Simulation summary

Calculations on Ga1 Hf3 Rh6 Zn2 (Immm) with PBEsol (remark: without LO-TO splitting) yield a top optical phonon of 207 cm-1.

With r2SCAN+D3(BJ)-ATM, we obtain for Ga1 In1 S1 Te2 (Cc) (biaxially strained by -1.5% in the (001) plane) a static permittivity of 12.

Experiment gives GeO2 (P42/mnm) a volume of 9.22 Å³/atom (diffraction). Calculations on GeO2 (germanium dioxide) (I4_1/amd) with r²SCAN yield a volume of 10 Å³/atom.

Calculations on Lu1 P2 Ti2 Zr1 (I4mm) (biaxially strained by +0.75% in the (001) plane) with r²SCAN yield a lowest optical phonon at the zone centre (negative if imaginary) of 126.0 cm⁻¹.

Calculations on Zr2Ti2PdPt3Si4 (Fmm2) with r²SCAN yield a hole mass (harmonic mean over directions) of 0.605 m_e, a highest zone-centre vibration of the computed cell of 350.2 cm⁻¹ and an energy of mixing from ZrTiPt2Si2 and ZrTiPd2Si2 in the P-4m2 structure of 0.444 meV/atom.

Calculations on Ag1 Au1 Rb2 S2 (P-6m2) with r²SCAN yield a density of 5.551 g/cm³, a mean distance to the nearest neighbour of 2.843 Å, a lattice constant a of 4.347 Å, a lattice constant c of 9.869 Å and a mean distance from the S site to its 3 nearest neighbours of 2.510 Å.

With BLYP, we obtain for I1 O6 Rh1 Sr1 (P312) an elastic Debye temperature of 376.3 K.

Calculations on C2 Fe1 N2 Se2 (C2/m) with OFR2 (remark: not the ground state; doubtful: it includes the strain energy of another functional's geometry) yield an energy of formation of 0.3 eV/atom.

Calculations on LaIrH6 (R-3m) (-1.2% biaxial strain in the (11-20) plane) with vdW-DF3-opt1 yield an energy relative to the unstrained cell of 1.341 meV/atom and a mean in-plane stress, positive in tension of -1.948 GPa.

With PBEsol, we obtain for Co1 In2 Ir3 Zr2 (C222) (biaxially strained by +3% in the (010) plane) a calculated band gap of 0.0 eV.

Calculations on Ca2PdAuP2 (Amm2) with HSE06 (remark: doubtful) yield a density of states within about 0.4 eV of the Fermi level of 0.174 states/eV per atom.

Calculations on Ca1 Ge1 Pt1 (Imm2) (P = 1.5 GPa) with HSEsol yield a density of states within about 0.2 eV of the Fermi level of 0.295 states/eV per atom.

With rMGGAC, we obtain for Fr1 I4 K3 (Cmmm) a calculated smallest direct gap of 5.158 eV.

Calculations on Ge3 La1 Pt1 (I4mm) (uniaxially strained by +3% along [001]) with HSE12s yield a volume of 20 Å³/atom.

Measurements on AgGaSe2 (I-42d) find a thermal conductivity of 1.1 W/(m K) (single crystal, in the basal plane) and a thermal conductivity of 1 W/(m K) (single crystal, along c). Measurements on AgGaSe2 (I-42d) find a thermal conductivity of 1.1 W/(m K) (295 K, earlier value). Calculations on AgGaSe2 (silver gallium selenide) (P-4m2) with PET-MAD-S 1.6 (machine-learned potential) yield a mean lattice thermal conductivity at 300 K of 1.739 W/(m K), a lattice thermal conductivity across the c axis at 300 K of 1.971 W/(m K), a lattice thermal conductivity along the c axis at 300 K of 1.276 W/(m K) and a mean lattice thermal conductivity at 300 K with a single isotope of each element of 1.750 W/(m K).

Calculations on Pb2 S2 Se2 Ti1 (Fmm2) (constrained to the Cd2TiSe2S2 lattice) with r²SCAN yield a density of states within about 0.2 eV of the Fermi level of 0.115 states/eV per atom.

Calculations on Al3 Cu2 (P-3m1) with PBEsol yield a bulk modulus of 112 GPa.

With HSE06, we obtain for Cd1 Se4 Te1 Zn4 (R3m) a mean electron mass of 0.12 m_e.

Calculations on Pd3 Sn1 (Pmmn) (constrained to the Cu3Sn lattice) with r²SCAN (remark: without LO-TO splitting) yield a top optical phonon of 298 cm-1.

Experiment gives NaNO2 (Imm2) at ambient pressure a highest zone-centre phonon of 1327 cm⁻¹ (powder, Raman). Calculations on ferroelectric sodium nitrite (P = 2.5 GPa) with PBEsol+D3 (remark: without LO-TO splitting) yield a top optical phonon of 1333 cm-1.

Calculations on VMo2CrO6 (R3) (at 6 GPa) with HSE06 yield a density of states within about 0.2 eV of the Fermi level of 0.269 states/eV per atom.

Calculations on GaAlP2 (I-42d) with MS2 yield an energy of formation of -0.6 eV/atom.

With vdW-DF2, we obtain for Ge1 K2 Mg1 S1 Se3 (Cm) (remark: doubtful) a hole mass (harmonic mean over directions) of 0.926 m_e.

Experiment gives Cs2PtCl6 (Fm-3m) a volume of 29.35 Å³/atom (diffraction). With TPSS, we obtain for vacancy-ordered double perovskite cesium hexachloroplatinate (Fm-3m) a volume of 34 Å³/atom.